We ran GGA-PBEsol on CoPt5Zn4 (P4/mmm) ((001) biaxial strain, ε = -0.5%) and found that its cell volume per atom is 14 Å3/atom. Experimentally, PbSe (Fm-3m) at ambient pressure has a volume of 28.71 Å³/atom (diffraction). We ran r²SCAN on PbSe (Pm-3m) (at 4 GPa) and found that its cell volume per atom is 25 Å3/atom. When NbP (Pnma) is calculated with HSE, the cell volume per atom is 15 Å3/atom. When Ge3SnS2Se2 (Pmm2) is calculated with r²SCAN, the cell volume per atom is 23 Å3/atom. When chalcopyrite zinc tin antimonide (+1.5% axial strain in the [100] direction) is calculated with vdW-DF-C09, the cell volume per atom is 32 Å3/atom. We ran r²SCAN on La4AsPTe2 (Pmm2) (-2% biaxial strain in the (001) plane) and found that its cell volume per atom is 31 Å3/atom. We ran r²SCAN on KNiO6I (P312) and found that its cell volume per atom is 14 Å3/atom. Experiment gives C4H7BrINS2 (Cc) a volume of 14.56 Å³/atom (293 K, diffraction). When C4H7BrINS2 (Cc) is calculated with r2SCAN+D3(BJ), the cell volume per atom is 14 Å3/atom. We ran GGA-PBEsol on Sn5S2Se2Te (R3m) (-0.8% biaxial strain in the (10-10) plane) and found that its cell volume per atom is 26 Å3/atom. In experiments on AuCu (P4/mmm), the volume is 14.39 Å³/atom (diffraction). When L10 AuCu (P4/mmm) is calculated with r²SCAN, the cell volume per atom is 15 Å3/atom. Experimentally, NbCo2 (Fd-3m) has a volume of 12.95 Å³/atom (diffraction). When C15 NbCo2 is calculated with HSE12, the cell volume per atom is 12 Å3/atom. We ran r²SCAN on Sn6Se5 (C2/m) and found that its cell volume per atom is 27 Å3/atom.